Simulation summary

With PBEsol, we obtain for LaLu₃O₆ [Pmn2₁] (+2% biaxial strain in the (100) plane) a calculated band gap of 2.34 eV. Calculations on Ru2Co3Ag [P4/mmm] with r²SCAN+SOC yield a calculated band gap of 0.00 eV. With r²SCANh, we obtain for CsCdSb [P6₃/mmc] a calculated band gap of 0.86 eV. Calculations on SrBi₂S₄ [R-3m] with B3LYP yield a calculated band gap of 2.23 eV. Measurements on RuGe (B20 cubic, P213) find a band gap of 0.15 eV (ceramic, electrical resistivity). Calculations on RuGe [Pm-3m] with WC yield a calculated band gap of 0.00 eV. Calculations on Ga6P3SbAs2 [Cm] with PBEsol yield a calculated band gap of 0.22 eV. Calculations on KLaSrF₆ [P3] with EV93 yield a calculated band gap of 6.45 eV. With sX-LDA, we obtain for ZrSn₂S₃Se₃ [P3m1] (-0.75% uniaxial strain along [11-20]) a calculated band gap of 0.96 eV. With HSE06, we obtain for NbWTiC₃ [P3m1] (on the lattice of NbWSiC3) a calculated band gap of 0.00 eV. With HSE06, we obtain for Cu₂ZnSnS₃Se [P1] a calculated band gap of 1.20 eV. Calculations on Cu₈Co [I4/mmm] with optPBE-vdW yield a calculated band gap of 0.00 eV. Calculations on ScFBrI [R3m] with HSE06+D3(BJ) yield a calculated band gap of 2.59 eV. With HSE06, we obtain for PtPdNi₂Si₂ [P3m1] a calculated band gap of 0.00 eV. With r2SCAN, we obtain for MgSc₂Se₂Te₂ [P1] a calculated band gap of 1.95 eV. Calculations on ScAgZrS₄ [Imma] with HSEsol yield a calculated band gap of 1.32 eV. With B3LYP, we obtain for AlBP2 [R3m] (+1.2% shear strain between [1-100] and [0001]) a calculated band gap of 1.86 eV. With HISS, we obtain for Ti6InSn [P-6m2] (on the lattice of Ti6InGe) a calculated band gap of 0.00 eV. Calculations on Ga₃Al₄Sb₇ [R3m] with r²SCAN+D3(BJ) yield a calculated band gap of 0.88 eV. With r²SCANh, we obtain for LiTlSSe [Cc] a calculated band gap of 1.85 eV. Experimentally, unstrained C (diamond, Fd-3m) has a band gap of 5.4 eV (300 K). With HSE06, we obtain for C [Fd-3m] (+1.5% biaxial strain in the (110) plane) a calculated band gap of 5.19 eV. With HSE06, we obtain for CdHg2ZnSTe3 [Amm2] a calculated band gap of 0.32 eV. Calculations on Ta₂TiMoP₄ [Pmm2] with HSE06 yield a calculated band gap of 0.00 eV. Calculations on Mg₂Zn₂SnGeO₈ [C2/m] with HSE12 yield a calculated band gap of 4.64 eV. Calculations on Au₂Ag [I4/mmm] (on the lattice of Au2In) with PBEsol yield a calculated band gap of 0.00 eV.